Calculated properties

compound  space group  system  theory  remark  result  experiment
VWSe2S2  P-6m2  -  derived from Berry phases for the Born charges (r2SCAN+U+rVV10)  -  mean Born charge of W -0.44 e  -
MgB4  No. 62  -  r2SCAN with the gap of HSE06, with independent particles  -  highest principal refractive index at 1550 nm 3.53  -
Na2NiTiO4  C2/c  -  r2SCAN+U  -  lowest optical vibration at Γ 141 cm⁻¹  -
Pd3TiO8  No. 6  -  hybrid DFT (HSE06)  -  calculated band gap 2.5 eV  -
Gd3Y5O12  P1  -  r2SCAN with the gap of HSE06, with independent particles  -  film's extinction coefficient k at 193 nm 0.28; film's refractive index n at 193 nm 2.58  -
TiAuAl  No. 216  temperature: 300, bands: hse06, carriers: holes, doping: 19  r2SCAN's bands fitted to HSE06's (with spin-orbit coupling)  -  band gap of the bands used, in HSE06 with spin-orbit coupling 1.01 eV  -
SrAl4C2N2  No. 84  wavelength: 405, thickness: 400, diameter: 20, bias: 0.8, gap: HSE06, bands: semilocal  HSE06, with r2SCAN's spin-orbit correction  -  calculated band gap in the photodiode 2.09 eV  -
Gd2Si2O7  No. 12  -  DFT (r2SCAN)  -  net magnetic moment 0.0 μB per atom  -
Rh2SiP2Te  P21  -  HSEsol  -  volume 17 Å³ per atom  -
Gd2Y2O4TeF2  No. 139  -  DFT (r2SCAN)  -  bulk modulus 104 GPa  -
VS3  No. 58  -  DFT (r2SCAN)  -  bulk modulus 50 GPa  -
Tm4PtAl  No. 216  -  DFT (r2SCAN)  -  spread of the superconducting gap over the Fermi surface in r2SCAN 20 %; coherence length without defects in r2SCAN 96 nm; London penetration depth without defects in r2SCAN 129 nm; product of λ and the phonons' mean square energy in r2SCAN 81 meV²; logarithmic mean energy of the phonons that couple in r2SCAN 9.0 meV  -
Pb  No. 194  -  DFT (r2SCAN)  -  density 11.05 g/cm³; energy above competing phases 8 meV/atom; cohesive energy 2.81 eV/atom; states at Fermi level 0.52 per eV per atom  Pb (Fm-3m): cohesive energy = 195 kJ/mol, or 2.021 eV per atom (enthalpy of atomisation); Pb (fc cubic, Fm-3m): density = 11.3 g/cm³ (293 K)
Mg2ZnN2  No. 166  temperature: 300, grain: 20  Boltzmann equation in PET-MAD, on a structure that the potential relaxed and DFT didn't  -  share of the lattice thermal conductivity that is tunnelling between modes at 300 K by the Boltzmann equation in a learned potential 0.60 %; share of the heat-carrying phonons' scattering that is by four-phonon collisions at 300 K by the Boltzmann equation in a learned potential 5.0 %; free path beyond which half of the heat is carried at 300 K by the Boltzmann equation in a learned potential 72.6 nm; lattice thermal conductivity along a at 300 K by the Boltzmann equation in a learned potential 29.71 W/(m K); lattice thermal conductivity along b at 300 K by the Boltzmann equation in a learned potential 29.71 W/(m K); lattice thermal conductivity along c at 300 K by the Boltzmann equation in a learned potential 40.75 W/(m K)  -
Y3N2F2  No. 166  -  r2SCAN+D4  -  volume 14 Å³ per atom  -
Nd2SbO  P4/nmm  -  DFT (r2SCAN)  -  plasma energy in r2SCAN 3.48 eV; resistivity at 300 K of a square wire 8 nm wide in r2SCAN 43.2 μΩ cm; phonon-limited resistivity at 77 K by Ziman's formula in r2SCAN 8.29 μΩ cm; Drude lifetime of the electrons at 300 K in r2SCAN 8.9 fs; rise of the phonon-limited resistivity with temperature at 300 K in r2SCAN 0.363 % per K; ratio of the highest to the lowest resistivity by direction 12.89  -
HBO (001) surface  No. 59  -  r2SCAN+rVV10  -  surface energy 0.1 J/m²  -
KF  No. 225  temperature: 300  Boltzmann equation in PET-MAD, on a structure that the potential relaxed and DFT didn't  -  mean lattice thermal conductivity at 300 K by the Boltzmann equation in a learned potential 7.14 W/(m K); lattice thermal conductivity in its best direction at 300 K by the Boltzmann equation in a learned potential 7.14 W/(m K); lattice thermal conductivity in its worst direction at 300 K by the Boltzmann equation in a learned potential 7.14 W/(m K); ratio of the best direction's lattice thermal conductivity to the worst's at 300 K by the Boltzmann equation in a learned potential 1.00; mean lattice thermal conductivity with one isotope of each element at 300 K by the Boltzmann equation in a learned potential 7.19 W/(m K); mean width of the phonons, as a share of their frequency, at 300 K by the Boltzmann equation in a learned potential 3.62 %  thermal conductivity = 7.1 W/(m K) (NaCl structure, 298 K)
Sr2LaY2Se4I2  No. 166  -  r2SCAN+rVV10  -  volume 30 Å³ per atom  -
ScAlCTe  No. 76  -  DFT (r2SCAN)  without LO-TO splitting  highest zone-center phonon frequency 752 cm⁻¹  -
KTlF2  No. 129  -  rev-vdW-DF2  -  density 5.68 g/cm³; energy above competing phases 15 meV/atom  -
In2PS  No. 141  spin-orbit: if heavy  DFT (r2SCAN)  -  phonon-limited resistivity at 300 K along the best direction in r2SCAN, with any correction for spin-orbit coupling 12.61 μΩ cm; ratio of the highest to the lowest resistivity by direction in r2SCAN, with any correction for spin-orbit coupling 1.32; phonon-limited resistivity at 77 K by Ziman's formula in r2SCAN, with any correction for spin-orbit coupling 1.73 μΩ cm; rise of the phonon-limited resistivity with temperature at 300 K in r2SCAN, with any correction for spin-orbit coupling 0.375 % per K; Drude lifetime of the electrons at 300 K in r2SCAN, with any correction for spin-orbit coupling 10.4 fs; plasma energy in r2SCAN, with any correction for spin-orbit coupling 5.86 eV  -
Lu2Ge2O7  No. 12  -  r2SCANh  -  volume 14 Å³ per atom  Lu2Ge2O7 (P41212): volume = 12.43 Å³/atom (diffraction)
SrC6Cl  No. 164  -  DFT (r2SCAN)  -  formation energy -0.5 eV per atom  -